Simulation summary

formula & space group & case & method & result & lab value \\
\hline
ZnCdCl$_4$ & I$\bar{4}$, tetragonal & (100)-plane biaxial strain: -0.5% & PET-MAD-S 1.6 (machine-learned potential) & E$_{strain}$ 0.050 meV/atom; mean in-plane normal stress in the tension-positive convention -0.059 GPa & - \\
Ti$_5$Te$_4$ & I4/m, tetragonal & - & MACE-MPA-0 (machine-learned potential) & V/N 22 Å3/atom & volume = 21.65 Å³/atom (diffraction) \\
Mn2SSe & P-6m2 & -2% uniaxial strain along [1-100] & DFT (PBEsol) & magnetic moment 0.0 μB per atom & - \\
cubic CaSiO$_3$ perovskite & - & - & revPBE & V/N 10 Å3/atom & CaSiO3 (P-1): volume = 13.26 Å³/atom (diffraction) \\